orpiment (As2S3) [P21/c] | HSE06+D3 | calculated minimum direct energy gap 2.76 eV [measured: As2S3 (phase not stated): smallest direct gap = 2.9 eV (single crystal, optical absorption and reflectivity)]
RhHo [Pm-3m] | HSE06+D3 | enthalpy of formation -1.1 eV per atom [measured: formation enthalpy = -174 kJ/mol (298 K, high temperature calorimetry)]
mcconnellite (cuprous chromite) | r2SCAN+D3 (remark: without LO-TO splitting) | highest Γ-point phonon frequency 708 1/cm [measured: highest zone-centre phonon = 702.7 cm⁻¹ (3-layer polytype, powder, Raman)]
RhPb [P6/mmm] | optB86b-vdW | enthalpy of formation 0.0 eV per atom [measured: formation enthalpy = -33 kJ/mol, or -0.171 eV/atom (high-temperature direct synthesis calorimetry)]
Nb2C [Pnma] | LAK | volume 14 Å³ per atom
NaScSe₂O₆ [Pnma] | r2SCAN0 | a-axis lattice constant 12.761 Å | b 5.455 Å | c-axis length 8.103 Å [measured: a = 12.807, b = 5.465, c = 8.141 Å (298 K, diffraction, on the paper's own axes)]
CaNb2O6 [Pbcn], on the r2SCAN structure | r2SCAN with independent particles and HSE06's gap, at long wavelengths | real part of the refractive index 2.10 | birefringence Δn 0.0687 [measured: refractive index = 2.08 (fersmite, at 589 nm, middle principal value, natural mineral, about 6 wt% rare-earth oxides and 2 wt% TiO2)]
KSb [P2₁/c] | r2SCAN+D3 | enthalpy of formation -0.6 eV per atom [measured: formation enthalpy = -82.42 kJ/mol, or -0.4271 eV/atom (298.15 K, National Bureau of Standards selected value)]
yttrium tritelluride [Cmcm] | DFT-r2SCAN | longitudinal sound velocity 3.14 km/s | Debye temperature θ_D 170 K [measured: Debye temperature = 184 K (in the charge-density-wave state, from the low-temperature heat capacity, on a single crystal)]
chalcopyrite CuGaTe2 [I-42d] | LAK | shear modulus of a randomly oriented polycrystal 28.0 GPa | tensile modulus (isotropic) 70.5 GPa | aggregate Poisson's ratio 0.257 | single-crystal elastic constant C11 72.7 GPa | single-crystal elastic constant C12 33.5 GPa | single-crystal elastic constant C13 36.7 GPa [measured: Young's modulus = 60.4 GPa (chalcopyrite, ultrasound)]
cadmium chloride [R-3m] | DFT-r2SCAN (remark: the highest polar mode's) | TO phonon frequency at Γ 207 1/cm
benitoite (TiBaSi₃O₉) | r2SCAN+rVV10 | a-axis lattice constant 6.631 Å | c-axis length 9.776 Å [measured: a = 6.61, c = 9.73 Å]
monoclinic thallium gallium diselenide | rev-vdW-DF2 (remark: it relaxed far from the starting structure) | enthalpy of formation -0.6 eV per atom
orthorhombic iodine | r2SCAN0 | calculated band gap 2.9 eV [measured: band gap = 1.3 eV]
Ru₂CeSi₂ [I4/mmm] | DFT-PBE | a-axis lattice constant 4.198 Å | c-axis length 9.708 Å [measured: a = 4.192, c = 9.78 Å (ThCr2Si2 type)]
orthorhombic aluminum tungstate | B3LYP | a-axis lattice constant 12.827 Å | b 9.153 Å | c-axis length 9.228 Å
bismuth oxyselenide [I4/mmm] | PBE+D3 | ε_s 143 [measured: static permittivity = 150 (along c)]
Na2Zn3(SeO3)4 [C2/c] | RPBE | volume 17 Å³ per atom [measured: volume = 14.16 Å³/atom (293 K, diffraction)]
antifluorite potassium sulfide | HSEsol | volume 33 Å³ per atom [measured: volume = 33.65 Å³/atom (diffraction)]
chromium(III) sulfate [R-3] | DFT-HSE06 | calculated band gap 4.8 eV
RhCeAs [Pnma] | vdW-DF2 (remark: in its own antiferromagnetic order) | net spin moment 0.0 μB/atom
Fe2VSn [Fm-3m] | r2SCAN+D4 | Fe spin magnetic moment m_s 2.17 μB | V spin magnetic moment m_s 0.00 μB
phenacite (beryllium silicate) | r2SCAN+D4 | enthalpy of formation -3.1 eV per atom [measured: formation enthalpy = -2146 kJ/mol (trigonal, 298 K)]
Ba2YGaTe5 [Cmc21], on the r2SCAN+rVV10 structure | r2SCAN with its own U and V | calculated band gap 0.7 eV [measured: band gap = 1.08 eV (powder, diffuse reflectance)]